compound  space group  case  experiment  theory  remark  result
thenardite (disodium sulfate)  -  +2% uniaxial strain along [100]  -  DFT (LDA)  -  strain-induced change in total energy 1.051 meV/atom; σ_uniaxial (tensile > 0) 1.538 GPa
tetragonal Pb2SnTiO6  I4/m, no. 87  +1% biaxial strain in the (100) plane  -  DFT (LDA)  -  computed lowest direct band-gap energy E_dir 1.986 eV
hexagonal lithium indate  P63/mmc, no. 194  -  LiInO2 (I41/amd): optical gap 4.0 eV (from a Tauc plot, at an unstated temperature, by diffuse reflectance, on a powder)  TPSS  -  computed Eg 2.1 eV
monoclinic GeHfO4  P21, no. 4  -  -  SevenNet-0 (machine-learned potential)  -  wavenumber of the lowest-lying optical phonon at the Brillouin zone centre (negative if imaginary) 13.37 1/cm
InI3  P21/c  -1.5% biaxial strain in the (001) plane  -  DFT (LDA)  -  strain-induced change in total energy 1.137 meV/atom; avg. in-plane stress (+ = tension) -0.329 GPa
tetragonal KCu4Se3  P4/mmm, no. 123  -  -  PW91  -  electronic density of states near the Fermi level (within about 0.2 eV) 0.386 states/eV per atom
cubic Cr4CN3  Pm-3m, no. 221  -  -  DFT-PBE  not the ground state  computed Eg 0.0 eV
zincblende indium monoantimonide  F-43m, no. 216  -2% uniaxial strain along [110]  -  WC  -  strain-induced change in total energy 2.729 meV/atom; σ_uniaxial (tensile > 0) -1.152 GPa